Computed values

Crystal & Space group & System & Method & Remark & Highest-frequency Γ mode without LO–TO splitting [cm^-1] & observed \\
\hline
BaZrO3 & I4/mcm & -1.5% biaxial strain in the (001) plane & GGA-PBEsol & without LO-TO splitting & 803 & unstrained BaZrO3 (cubic perovskite, Pm-3m): highest zone-centre phonon = 516 cm⁻¹ (single crystal, infrared reflectivity with Kramers-Kronig analysis) \\
IrCoGe2 & Pmn21 & uniaxial ε_[010] = +2%, ε⊥ = 0 & HSE & doubtful: it relaxed to a cell whose proportions differ from the given one's by over 8%; without LO-TO splitting & 311 & - \\
Cd2Zn3S2Te3 & R3m & +2.4% biaxial strain in the (0001) plane, other dimensions held & r²SCAN & without LO-TO splitting & 301 & - \\
PtPd2MnO6 & Cmmm & - & GGA-PBEsol & without LO-TO splitting & 726 & - \\
cinnabar-type CdTe & P3121 & -0.5% uniaxial strain along [1-100] & PET-MAD-S 1.6+D3(BJ) (machine-learned potential) & without LO-TO splitting & 166 & unstrained CdTe (F-43m): highest zone-centre phonon = 141 cm⁻¹ (Raman scattering) \\
As2Se3 & P-3m1 & +1.6% biaxial strain in the (0001) plane & optB86b-vdW & without LO-TO splitting & 240 & - \\
Ga4InSb5 & Imm2 & - & PET-OMAD-S (machine-learned potential) & without LO-TO splitting & 212 & - \\
ZnAu3 & Pm-3m & - & DFT-LDA & without LO-TO splitting & 159 & - \\